Computed values

## Mn2Ba3O6 in R-3c
PBE+U results
volume: 16 Å³ per atom

## Sn2NiCu5 in Pm, uniaxial [001] strain of +0.8%
LAK results
density of states within about 0.2 eV of the Fermi level: 0.325 states/eV per atom

## zirconium silicate (ZrSiO4) in I-4m2
rigid-ion Morse (force field) results
remark: doubtful: it relaxed to a cell whose proportions differ from the given one's by over 8%
volume: 12 Å³ per atom
experimental value: ZrSiO4 (I41/amd): volume 10.94 Å³/atom (diffraction)

## AlInAsSb in Pmm2, biaxial ε_∥ = -0.75%, (100) plane
DFT (PBE) results
volume: 29 Å³ per atom

## ZnMg5O6 in P-3m1
DFT (PBEsol) results
calculated band gap: 3.7 eV

## Pd4PtRuSi6 in I-42m
DFT (PBE) results
remark: doubtful: it includes the strain energy of another functional's geometry
energy of formation: -0.1 eV per atom

## AlGaInN3 in Cc
PBEsol+D3(BJ) results
remark: doubtful: it includes the strain energy of another functional's geometry
energy of formation: -0.7 eV per atom

## Al5AuW2 in P4/mmm, biaxial ε_∥ = +1.5%, (001) plane
DFT (PBEsol) results
remark: doubtful
density of states within about 0.2 eV of the Fermi level: 0.209 states/eV per atom

## AlNbTiC in P-3m1
DFT (PBEsol) results
density of states within about 0.2 eV of the Fermi level: 0.303 states/eV per atom

## NiIrW2 in Pmmm
PET-OMat-S (machine-learned potential) results
lowest optical phonon at the zone centre (negative if imaginary): 86.63 cm⁻¹

## Ge5Si2C in P3m1, uniaxial [11-20] strain of +1.5%
DFT (PBEsol) results
remark: doubtful
density of states within about 0.2 eV of the Fermi level: 0.069 states/eV per atom

## GeTi3O8 in Pmmm
PBE+U results
mean electron mass: 0.53 electron masses